DFT results

## MgZn₂O₃ (space group P31m)
DFT-PBEsol results
volume per atom: 11.8 Å^3/atom

## Mg2CdSc6In3 (space group C2/m)
DFT-r2SCAN results
volume per atom: 22.3 Å^3/atom

## Hf₄CN₃ (space group P3̄m1)
PET-OMat-S (machine-learned potential) results
volume per atom: 12.0 Å^3/atom

## Zr₂As (space group I4/mmm)
DFT-HSE06 results
volume per atom: 19.5 Å^3/atom

## Ca₂AuAs (space group R3m)
DFT-PBEsol results
volume per atom: 27.1 Å^3/atom

## VSn2S3Se3 (space group R3), +1.2% biaxial strain in the (0001) plane
HSE06+D3(BJ) results
volume per atom: 21.9 Å^3/atom

## RhPtRuAl₃ (space group P4mm)
DFT-PBEsol results
volume per atom: 13.5 Å^3/atom

## RuTiAl (space group I4mm)
r2SCAN-L results
volume per atom: 14.8 Å^3/atom

## NiAs-type palladium monotelluride, uniaxial strain ε = -1.5% along [0001]
r2SCAN+SOC results
volume per atom: 21.6 Å^3/atom
experiment: unstrained PdTe (P63/mmc): volume = 21.17 Å³/atom (diffraction)

## InGaP₂ (space group P3m1), under 0.5 GPa
DFT-r2SCAN results
volume per atom: 22.8 Å^3/atom

## LuIn₂Te₂S₂ (space group Cm)
r2SCAN+SOC results
volume per atom: 28.1 Å^3/atom

## Ti3Mo2Cu (space group P4/mmm)
DFT-r2SCAN results
volume per atom: 15.3 Å^3/atom

## SrPdIrGe₂ (space group I4̄m2)
DFT-r2SCAN results
volume per atom: 19.5 Å^3/atom

## Y₂O₂BrI (space group P4mm)
DFT (LDA) results
volume per atom: 20.6 Å^3/atom

## Pd₄Al₃ (space group Immm)
TM results
volume per atom: 14.4 Å^3/atom

## Tl₂ICl (space group Pm)
rVV10 results
volume per atom: 35.8 Å^3/atom

## BaAgZnIn (space group R3m)
DFT-r2SCAN results
volume per atom: 28.4 Å^3/atom

## CaO₂ (calcium dioxide) (space group Pna2₁)
DFT-PBEsol results
volume per atom: 12.2 Å^3/atom

## MgZn2Se2Te (space group P3m1)
DFT-PBEsol results
volume per atom: 25.6 Å^3/atom

## CaRu₂P₂ (space group Fmmm)
r2SCAN-L results
volume per atom: 16.3 Å^3/atom

## Ta₂Se₅ (space group C2/c)
DFT-r2SCAN results
volume per atom: 24.8 Å^3/atom

## MgZn₃S₂Se₂ (space group R3m)
r2SCAN+D3(BJ) results
volume per atom: 21.6 Å^3/atom

## CdZn3O4 (space group P-4m2)
DFT (LDA) results
volume per atom: 12.3 Å^3/atom

## NiRh3Al8 (space group Pm-3m)
DFT-PBEsol results
volume per atom: 16.0 Å^3/atom

## c-trizirconium tetranitride (space group I4̄3d), -0.5% equibiaxial strain in (110)
DFT-HSE06 results
volume per atom: 10.9 Å^3/atom
experiment: unstrained Zr3N4 (I-43d): volume = 10.94 Å³/atom (diffraction)

## YMoO₃ (space group Pnma), uniaxial strain ε = +1.2% along [001]
CHGNet 0.3.0 (machine-learned potential) results
remark: not the ground state
volume per atom: 13.0 Å^3/atom

## Mo2Ag2Cu (space group I4mm), +1.6% uniaxial strain along [001]
MACE-MPA-0 (machine-learned potential) results
volume per atom: 15.8 Å^3/atom

## ScAgIn₂ (space group Fm3̄m)
DFT (LDA) results
volume per atom: 19.7 Å^3/atom

## LuWO4 (space group P2/c), at 15 GPa
r2SCAN+SOC results
volume per atom: 10.9 Å^3/atom

## GePb₂Si₂C₄Sn (space group P1), uniaxial strain ε = -0.5% along [001]
DFT-PBEsol results
volume per atom: 16.0 Å^3/atom

## CdIn₂GeSb₄ (space group I4̄2m)
DFT (LDA) results
volume per atom: 32.0 Å^3/atom

## TaIrRhZn (space group I4̄m2)
DFT-PBEsol results
volume per atom: 14.5 Å^3/atom